DFT results

1. Zr2ZnC (010) in Cmcm: r²SCAN work function Φ 4.57 eV
2. CuPt-ordered Ga0.5Al0.5As: HSE theoretical Eg (direct) 1.77 eV
3. HfV2O7 in Pa-3: r2SCAN+U B0 78 GPa
4. quadruple perovskite calcium copper ruthenate: r²SCAN V/N 10.2 Å³ per atom [experiment: volume 10.25 Å³/atom (diffraction)]
5. Ga2SbAs in I-42d: AFQMC on cohesion (with the RPA's size correction) auxiliary-field QMC cohesive energy E_coh 3.239 eV/atom, correlation share of E_coh 52 %
6. AuSb in Fm-3m: r²SCAN zinc-blende relative energy ΔEZB 171 meV/atom
7. tetragonal hafnium(IV) oxide: r2SCAN+rVV10 B0 210 GPa [experiment: HfO2 (PbCl2 type, Pnma): bulk modulus 340 GPa]
8. Ca4N2BrF in Pm: r²SCAN density ρ 3.07 g/cm^3, decomposition energy (negative if stable) 62 meV/atom, cohesive energy 4.41 eV/atom
9. ordered AlAs0.75P0.25 in P-43m: r²SCAN B0 79 GPa
10. Hf2NiAl8 in P4/mmm, (113) surface, no spin: r²SCAN work function Φ 4.54 eV
11. Ca2AlCrO5 in Ima2: r2SCAN+U V/N 11.8 Å³ per atom
12. cotunnite-type calcium dihydride (011) in Pnma: r²SCAN γ_surf 0.68 J m⁻²
13. BaTiOF4 in Pbcm: GW (G₀W₀@HSE06) theoretical band gap 6.64 eV
14. ZrMoO4 in Cmmm, (100) surface: r²SCAN γ_surf 0.97 J m⁻²
15. Mg2Sc3CrS8 in R-3m: r2SCAN+DMFT at 600 K relative DMFT spectral weight of the magnetic ions at the poorer gap edge (taken as 0 for no gap or a gap set by a wide band) 43 %
16. Pd3Se2 in R32: r²SCAN formation enthalpy -0.31 eV/atom